{"formula": "MgFeC2O6", "sg": "R-3", "xc": "r²SCAN+U", "remark": "the magnetic order is undecided", "largest atomic moment [μB]": 3.51, "magnetisation [T]": 0.00, "lead of parallel spins over the best other order [meV per magnetic atom]": 0.0}
{"formula": "Cu2SrO2", "sg": "I4_1/amd", "xc": "HSEsol", "calculated band gap [eV]": 3.09, "observed": "band gap 3.3 eV"}
{"formula": "La4B2N5", "sg": "C2/m", "xc": "r²SCAN, from the optical spectrum", "plasma energy of the free electrons [eV]": 1.98}
{"formula": "Zr2Cd3O7", "sg": "Cmc2_1", "xc": "r²SCAN+rVV10", "volume [Å³/atom]": 13.0}
{"formula": "RhO2", "sg": "Pa-3", "xc": "HSE06 with spin-orbit coupling", "inversion energy by HSE06 (negative if inverted) [eV]": -0.48, "band gap by HSE06 with spin-orbit coupling [eV]": 0.00, "topological band gap by HSE06 [eV]": 0.00}
{"formula": "CuGeAsTe", "sg": "Pmn2_1", "xc": "HSE06", "density [g/cm³]": 5.75, "energy above competing phases [meV/atom]": 10}
{"formula": "pyrochlore Hf2La2O7", "xc": "r²SCAN0, of the electrons alone, at long wavelengths", "birefringence": 0.000, "refractive index": 1.972}
{"formula": "YGe2", "sg": "Cmmm", "xc": "r2SCAN", "volume [Å³/atom]": 21.4}
{"formula": "SnAgLa3S7", "sg": "P6_3", "xc": "r²SCAN+rVV10", "lattice thermal conductivity in its best direction at 300 K by the Boltzmann equation in r2SCAN [W/(m K)]": 2.84}
{"formula": "HgAg2SiTe3Se", "sg": "P1", "xc": "r²SCAN+rVV10", "bulk modulus [GPa]": 34}
{"formula": "Os6Pa2B", "sg": "Fm-3m", "xc": "r2SCAN", "formation energy [eV/atom]": -0.40}
{"formula": "RhMn2(1 5 1) surface", "sg": "Cmcm", "xc": "r2SCAN", "work function [eV]": 4.29}
{"formula": "ordered Mg0.4Cd0.2Zn0.4Se", "sg": "C2", "case": "temperature: 900, bands: hse06, carriers: electrons, doping: 19", "xc": "perturbation theory (r²SCAN)", "electronic permittivity, as AMSET was given it": 5.4}
{"formula": "Ti4Zn2O", "sg": "Fd-3m", "xc": "r2SCAN", "ratio of the second-greatest to the greatest of the three principal plasma energies": 1, "share of sunlight that a flat surface absorbs [%]": 44, "transmittance of daylight through a film 10 nm thick [%]": 20, "plasmonic quality −ε1/ε2 at 633 nm": 0.00, "reflectance at 633 nm [%]": 52, "contrast of the reflectance between polarisations at 633 nm [points]": 0}
{"formula": "MoSr3O6", "sg": "Cmc2_1", "xc": "r2SCAN", "bulk modulus [GPa]": 47}
{"formula": "stannite ZnCu2SiTe4", "xc": "r²SCANh", "magnetic moment [μB/atom]": 0.00}
{"formula": "BiPb2Te2Se2", "sg": "C2/m", "xc": "r²SCAN+rVV10", "magnetic moment [μB/atom]": 0.00}
{"formula": "thortveitite-type Sc2Ge2O7", "xc": "r²SCAN+rVV10", "formation energy [eV/atom]": -2.81}
{"formula": "Ga5Cu6Ca3", "sg": "Immm", "xc": "r2SCAN", "density [g/cm³]": 5.97, "energy above competing phases [meV/atom]": 16, "cohesive energy [eV/atom]": 3.46, "states at Fermi level [per eV per atom]": 0.37}
{"formula": "V2ZrO6", "sg": "Cm", "xc": "HSEsol", "calculated band gap [eV]": 2.23}
{"formula": "Ag2AsSe3", "sg": "P-1", "case": "(010) surface", "xc": "r2SCAN", "ionization potential [eV]": 5.35}
{"formula": "AgHg2GaTe4", "sg": "I-42m", "xc": "r²SCAN+rVV10", "volume [Å³/atom]": 32.5}
{"formula": "ordered CuIn0.5Al0.5S2", "sg": "I-4", "xc": "AMSET without the carriers' screening of phonons (r²SCAN's bands fitted to HSE06's, with spin-orbit coupling)", "mobility of holes at 600 K by AMSET [cm²/(V s)]": 8, "peak power factor with holes at 600 K by AMSET [μW/(cm K²)]": 20.4, "Seebeck coefficient with 10¹⁹ holes per cm³ at 600 K by AMSET [μV/K]": 540, "peak figure of merit with holes at 600 K for an assumed lattice": 0.82, "mobility of holes at 600 K by AMSET along the second-best axis [cm²/(V s)]": 8, "rate at which polar phonons scatter holes in the pure crystal at 600 K [per ps]": 152.1}
{"formula": "As3Se2", "sg": "R-3m", "xc": "r²SCAN+D4", "bulk modulus [GPa]": 38}